stannite CdCu2SiTe4 [No. 121], Cr-on-Cd substitution, site fraction 1/4 | DFT (r2SCAN) | calculated widest gap near the Fermi level 0.422 eV | calculated gap between filled and empty levels 0.000 eV
TbIr2Ge2 [P4/nmm] | mBEEF | net moment 1.21 μB/atom
rhombohedral Co4Ir3(11-20) surface [No. 160], t_film = 3.9 Å | DFT-PBEsol | work function 4.70 eV
M'-O4TaY, Ag-on-Ta substitution, site fraction 1/4 | DFT (LDA) (remark: doubtful: it includes the strain energy of another functional's geometry) | substitution energy 13.42 eV
tetragonal AuNb2 [No. 129] | r²SCAN+rVV10 | density of states within about 0.2 eV of the Fermi level 0.769 states/eV per atom
HfMnPd6 [P63/mmc], Cr substituting for Mn, 25% Cr | PBEsol+DMFT | largest lasting moment of a d shell in the paramagnet 4.046 μB | largest instantaneous moment of a d shell 4.187 μB
tetragonal Au2Ti [No. 139], W-on-Au substitution, site fraction 1/18 | DFT (r2SCAN) | lattice constant a 3.422 Å | lattice constant c 8.627 Å | mean distance from the doped site to its 10 nearest neighbours 2.783 Å | change in volume per atom -0.187 %
monoclinic DyO4Ta [No. 13] | MACE-MPA-0+D3(BJ) (machine-learned potential) (remark: not the ground state) | volume 12.3 Å³/atom; vs experiment: volume = 12.36 Å³/atom (diffraction)
NiCo2Ge2 [P-6m2] | DFT-PBEsol (remark: not the ground state) | volume 12.5 Å³/atom
monoclinic ordered Hf2.5Ti0.5CN2 [No. 12] | DFT-PBEsol | density of states within about 0.4 eV of the Fermi level 0.277 states/eV per atom
orthorhombic Cu2GaNi3(100) surface [No. 65], t_film = 3.7 Å | MACE-MPA-0 (machine-learned potential) | surface energy 1.66 J/m2
rhombohedral GaNiO3 [No. 148] | DFT-PBEsol | bulk modulus 222 GPa
BaCaZnIn [F-43m], Zr substituting for Ca, 1 in 8 | rev-vdW-DF2 (remark: doubtful: it includes the strain energy of another functional's geometry) | substitution energy 1.37 eV
rhombohedral AuBa2BrO2(11-20) surface [No. 166], t_film = 4.3 Å | SCAN+rVV10 | calculated band gap 2.70 eV
RbO3 [P21/c], (001) surface, 3.7 Å film | EV93 | ionization energy 3.57 eV
hexagonal Mg2NiSi(11-20) surface [No. 194], t_film = 6.1 Å | DFT (LDA) (remark: doubtful) | density of states within about 0.2 eV of the Fermi level 0.417 states/eV per atom
Na2BaSiSe4 [I-42m], (100) surface, 7.4 Å film | DFT (r2SCAN) | calculated smallest direct gap 2.780 eV
YAlO3 [R-3c], Ti substituting for Y, 1 in 8 | hybrid DFT (HSE06) (remark: doubtful) | calculated widest gap near the Fermi level 3.050 eV
tetragonal AlMg3Sr4 [No. 123], neutral Al interstitial, supercell size: 32 atoms | r²SCAN+SOC | density of states within about 0.4 eV of the Fermi level 0.709 states/eV per atom
triclinic Cu2MoO7W [No. 2] | DFT-PBEsol (remark: doubtful) | mean electronic relative permittivity 12.23 | long-wavelength refractive index (mean over directions) 3.498
monoclinic ordered NaCdP0.5Sb0.5 [No. 8] | TASK | median energy of the optical transitions 4.219 eV
tetragonal IrNi4Sc5(101) surface [No. 123], t_film = 9.2 Å | vdW-DF3-opt2 | calculated band gap 0.00 eV
hexagonal Ge2NiZr6 [No. 189] | DFT-PBEsol | calculated band gap 0.00 eV
Sc2CrF8 [C2/m], (110) surface, 15.3 Å film | DFT (r2SCAN) | electron affinity 4.39 eV
tetragonal AsIn6P5 [No. 115], S-on-P substitution (site 2 of 3), site fraction 1/10 | hybrid DFT (HSE06) (remark: doubtful: it includes the strain energy of another functional's geometry) | substitution energy 0.48 eV
rhombohedral NiPd2Sc4Zn(11-20) surface [No. 166], t_film = 6.9 Å | optPBE-vdW | work function 3.67 eV
Mg2Si [Fm-3m], Bi substituting for Si, 1 in 16 | r²SCAN+SOC (remark: doubtful) | substitution energy 0.17 eV
orthorhombic O3Sn2Zn [No. 31] | MACE-MPA-0+D3(BJ) (machine-learned potential) | lowest optical phonon at the zone centre (negative if imaginary) 21.91 cm⁻¹
tetragonal AgPd8 [No. 139] | DFT (r2SCAN) | density of states within about 0.2 eV of the Fermi level 1.643 states/eV per atom
orthorhombic Al5In2Sb7 [No. 44], neutral missing Al atom (site 2 of 3), supercell size: 28 atoms | DFT-PBEsol | mean outward shift of the defect site's first shell of neighbours -0.379 Å | largest shift of a host atom 0.750 Å
BaMnZnF6 [P312], neutral Xe interstitial, 27-atom cell, from the pure elements | DFT (r2SCAN) | defect formation energy 2.25 eV
monoclinic Cu2F6La(010) surface [No. 12], t_film = 8.1 Å | DFT-PBEsol | ionization energy 5.29 eV